{"compound": "FeGa3", "space_group": "P4_2/mnm, tetragonal", "method": "r2SCAN+rVV10", "formation energy [eV/atom]": -0.11, "experiment": "formation enthalpy = -99.2 kJ/mol (powder, 298 K, direct synthesis calorimetry)"}
{"compound": "AgCu2SbSe4", "space_group": "I-42m, tetragonal", "method": "DFT (r2SCAN)", "theoretical band gap [eV]": 0.00}
{"compound": "Cs6MgGe8", "space_group": "Pa-3, cubic", "method": "DFT (r2SCAN)", "volume [Å³/atom]": 42.8}
{"compound": "CaLaScHfO6", "space_group": "Pc, monoclinic", "method": "hybrid DFT (HSE06)", "theoretical least direct gap [eV]": 5.90}
{"compound": "Li2SrO2", "space_group": "Pnma, orthorhombic", "method": "r2SCAN+U ΔSCF, scaled to measurement", "estimated energy of Ce³⁺'s lowest 4f-5d absorption [eV]": 3.00}
{"compound": "Li6GeTe", "space_group": "I4_1/amd, tetragonal", "method": "hybrid DFT (HSE06)", "theoretical least direct gap [eV]": 0.98, "theoretical band gap with spin-orbit coupling [eV]": 0.85}
{"compound": "Al2VS4", "space_group": "P-3m1", "method": "r2SCAN+rVV10", "volume [Å³/atom]": 19.9}
{"compound": "Hf2Pt2AlSb", "space_group": "I-42d", "method": "DFT (r2SCAN)", "volume [Å³/atom]": 20.4}
{"compound": "Gd2Mo3O12", "space_group": "P2_13, cubic", "method": "DFT (r2SCAN)", "volume [Å³/atom]": 22.8, "experiment": "Gd2Mo3O12 (C2/c): volume = 13.74 Å³/atom (300 K, diffraction)"}
{"compound": "SrMgSbI", "space_group": "P3m1, trigonal", "system": "Rb incorporated on the Sr sublattice (Rb_Sr)", "method": "r2SCAN, against HSE06's band edges", "defect's acceptor level, above the valence-band top [eV]": 0.37, "defect's deepest level, from the nearer band edge [eV]": 0.37}
{"compound": "LiVO2", "space_group": "P6_3/mmc, hexagonal", "method": "DFT (r2SCAN)", "formation energy [eV/atom]": -2.59}
{"compound": "KLi2VS4", "space_group": "I-42m, tetragonal", "method": "DFT (r2SCAN)", "shear modulus [GPa]": 13, "Young's modulus [GPa]": 34}